DFT results

With optB88-vdW, we obtain for TiHfS4 [F222] a calculated bandgap of 0.00 eV.
With PBE, we obtain for Mg5ZnO6 [P31m] a calculated bandgap of 2.93 eV.
With HSEsol, we obtain for Sc3InSi4O14 [C2] a calculated bandgap of 5.84 eV.
Calculations on ordered Si0.75Ge0.25 [P3m1] with PBEsol yield a calculated bandgap of 0.28 eV.
Calculations on the (100) facet of CdSn2O3 [C2/m] (film 9.1 angstroms in thickness) with vdW-DF-C09 yield a calculated bandgap of 1.52 eV.
With PBEsol, we obtain for Mg3NiO4 [Pm-3m] (remark: not the ground state) a calculated bandgap of 0.00 eV.
Calculations on epsilon-Ag3Sn [Pmmn] with PBE+D3(BJ) yield a calculated bandgap of 0.00 eV. When it is measured, the band gap is 0 eV (a metal, no gap).
With PBEsol, we obtain for the (100) facet of Ag2Se [Cmcm] (film 9.2 angstroms in thickness) a calculated bandgap of 1.31 eV. In experiments on bulk Ag2Se (phase not stated), the band gap is 0.15 eV (298 K, direct).
Calculations on Pb2SSe [Pmn21] with PBE yield a calculated bandgap of 0.27 eV. In the lab, PbS0.5Se0.5 (alloy, Fm-3m) shows a band gap of 0.33 eV (300 K).
Calculations on CdHgSeTe [R3m] with HSE06+D3(BJ) yield a calculated bandgap of 0.17 eV.
With WC, we obtain for ordered Hf0.5Ti0.5SSe [Pm] a calculated bandgap of 0.00 eV.
With PBE, we obtain for the (11-20) facet of ordered In0.5Ga0.5P0.5As0.5 [R3m] (film 4.1 angstroms in thickness) a calculated bandgap of 1.71 eV.
With r2SCAN+rVV10, we obtain for a sheet of 2H-WSSe [P63mc] (1 layer) a calculated bandgap of 1.94 eV. Measurements on WSSe (P3m1) find an optical gap of 1.84 eV (film, 1 layer, photoluminescence band centre).
Calculations on CoMoSi4 [Cmmm] with revPBE yield a calculated bandgap of 0.00 eV.
With PBE, we obtain for the (10-10) facet of NiAs-type MnTe (film 14.6 angstroms in thickness) (remark: not the ground state) a calculated bandgap of 0.00 eV. When bulk MnTe (hexagonal, P63/mmc) is measured, the optical gap is 1.25 eV (300 K, optical absorption and reflection).
With r2SCAN+D3(BJ), we obtain for a nanosheet of InS [P-6m2] (1L nanosheet) a calculated bandgap of 2.37 eV. When bulk InS (Pnnm) is measured, the band gap is 1.9 eV (single crystal, 300 K, optical measurements).
With PBE, we obtain for the (100) facet of Ta3Ga2 [P4/mbm] (film 3.4 angstroms in thickness) a calculated bandgap of 0.00 eV.
Calculations on epsilon-Lu2S3 with HSE06@PBE yield a calculated bandgap of 3.56 eV. Measurements on Lu2S3 (R-3c) find a band gap of 3.44 eV (295 K, optical absorption edge).
Calculations on ordered Bi2Se0.5S2Te0.5 [Cm] with revTPSS yield a calculated bandgap of 0.46 eV.
With r2SCAN, we obtain for the (11-20) facet of NaCoOTe [R3m] (film 6.5 angstroms in thickness) (remark: doubtful: the cells may differ in a second way, such as a distortion that only some of them made, so their differences needn't come from the stated change) a calculated bandgap of 0.00 eV.
With PBE0@PBE, we obtain for a nanosheet of Pb3SnI8 [P2/m] (2-layer slab) (remark: doubtful: the step to a band edge, which was taken from another method's bands, may not hold here) a calculated bandgap of 3.49 eV.
Calculations on 3R-WS2 [R3m] with PBE0@PBE yield a calculated bandgap of 2.03 eV. Measurements on WS2 (R3m) find an optical gap of 2.07 eV (3R).
Calculations on the (11-20) facet of ordered Ca0.5Ba0.5S [R-3m] (film 4.2 angstroms in thickness) with WC yield a calculated bandgap of 2.86 eV.
With GLLB-SC, we obtain for a nanosheet of orthorhombic GeS (3-layer slab) a calculated bandgap of 2.37 eV. In the lab, GeS (Pnma) shows a band gap of 1.6 eV (nanostructure, 60 layers, absorption edge).
Calculations on ordered Cd0.5Zn0.5Te0.75Se0.25 [R3m] with HSE06 yield a calculated bandgap of 1.37 eV.
With PBE, we obtain for a nanosheet of ordered W0.5Mo0.5O3 [Pm] (2-layer slab) a calculated bandgap of 0.47 eV.
With PBE+rVV10L, we obtain for a (100) surface slab of ordered Ta0.5Nb0.5 (slab thickness ca. 10 Å, Miller indices {100} in the underlying cubic lattice, Hf substitution at the outermost Nb positions) a calculated bandgap of 0.00 eV.
With HSE06@PBE, we obtain for a nanosheet of BiSbSeTe2 [R3m] (1L nanosheet) a calculated bandgap of 1.13 eV.
With PBEsol0, we obtain for ordered Zn0.5Cd0.25Hg0.25S [P-42m] a calculated bandgap of 2.48 eV.
Calculations on the (11-20) facet of MgSiN2 [P3m1] (film 10.8 angstroms in thickness) with HSE06@PBE yield a calculated bandgap of 2.99 eV. In the lab, bulk MgSiN2 (Pna21) shows a band gap of 5.6 eV (X-ray emission and absorption).
Calculations on ordered Hf0.5Ti0.5SnS4 [C2/m] with PBE0 yield a calculated bandgap of 1.51 eV.
Calculations on TaNbO5 [Cm] with r2SCAN yield a calculated bandgap of 2.56 eV.